## corundum-type gallium oxide
G0W0 from r2SCAN results
G0W0-corrected r2SCAN minimum direct band gap: 5.51 eV
energy of the minimum direct gap above Eg in r²SCAN-based G₀W₀: 0.27 eV
expt.: smallest direct gap = 5.3 eV (α (corundum))

## SrCaSi (space group Pnma), start: r²SCAN
G0W0 from r2SCAN results
G0W0-corrected r2SCAN minimum direct band gap: 1.03 eV
energy of the minimum direct gap above Eg in r²SCAN-based G₀W₀: 0.02 eV

## S2 Tl3 (space group P2_1/m), start: r²SCAN
G0W0 from r2SCAN results
G0W0-corrected r2SCAN minimum direct band gap: 1.45 eV
energy of the minimum direct gap above Eg in r²SCAN-based G₀W₀: 0.13 eV

## hexagonal Li2O2 (space group P63/mmc), start: r²SCAN
G0W0 from r2SCAN results
G0W0-corrected r2SCAN minimum direct band gap: 6.15 eV
energy of the minimum direct gap above Eg in r²SCAN-based G₀W₀: 0.00 eV
expt.: optical gap = 3.0 eV (powder, 295 K, UV/Vis diffuse reflectance)

## As3 Cd2 P1 Sn2 (space group C2), start: r²SCAN
G0W0 from r2SCAN results
G0W0-corrected r2SCAN minimum direct band gap: 0.39 eV
energy of the minimum direct gap above Eg in r²SCAN-based G₀W₀: 0.00 eV

## Cl4 Mg1 Na2 (space group Pbam)
G0W0 from r2SCAN results
G0W0-corrected r2SCAN minimum direct band gap: 8.31 eV
energy of the minimum direct gap above Eg in r²SCAN-based G₀W₀: 0.00 eV

## brownmillerite Sr2In2O5
G0W0 from r2SCAN results
G0W0-corrected r2SCAN minimum direct band gap: 2.84 eV
energy of the minimum direct gap above Eg in r²SCAN-based G₀W₀: 0.00 eV

## Cd4Te2SeS (space group I-42m)
G0W0 from r2SCAN results
G0W0-corrected r2SCAN minimum direct band gap: 1.55 eV
energy of the minimum direct gap above Eg in r²SCAN-based G₀W₀: 0.00 eV

## Sb2(SO3)2(SO4) (space group C2/c)
G0W0 from r2SCAN results
G0W0-corrected r2SCAN minimum direct band gap: 6.40 eV
energy of the minimum direct gap above Eg in r²SCAN-based G₀W₀: 0.05 eV

## Bi2 O21 S6 (space group P-1)
G0W0 from r2SCAN results
G0W0-corrected r2SCAN minimum direct band gap: 7.39 eV
energy of the minimum direct gap above Eg in r²SCAN-based G₀W₀: 0.02 eV

## calcite-type gallium borate, start: r²SCAN
G0W0 from r2SCAN results
G0W0-corrected r2SCAN minimum direct band gap: 7.26 eV
energy of the minimum direct gap above Eg in r²SCAN-based G₀W₀: 0.00 eV

## CaIn2Cl4 (space group Pbam)
G0W0 from r2SCAN results
G0W0-corrected r2SCAN minimum direct band gap: 4.22 eV
energy of the minimum direct gap above Eg in r²SCAN-based G₀W₀: 0.00 eV

## Bi1 Hf2 Na1 O6 (space group Imm2)
G0W0 from r2SCAN results
G0W0-corrected r2SCAN minimum direct band gap: 5.06 eV
energy of the minimum direct gap above Eg in r²SCAN-based G₀W₀: 0.34 eV

## double perovskite barium indium niobate
G0W0 from r2SCAN results
G0W0-corrected r2SCAN minimum direct band gap: 5.53 eV
energy of the minimum direct gap above Eg in r²SCAN-based G₀W₀: 0.06 eV

## Ta2SbO6F (space group Imma), start: r²SCAN
G0W0 from r2SCAN results
G0W0-corrected r2SCAN minimum direct band gap: 3.63 eV
energy of the minimum direct gap above Eg in r²SCAN-based G₀W₀: 0.05 eV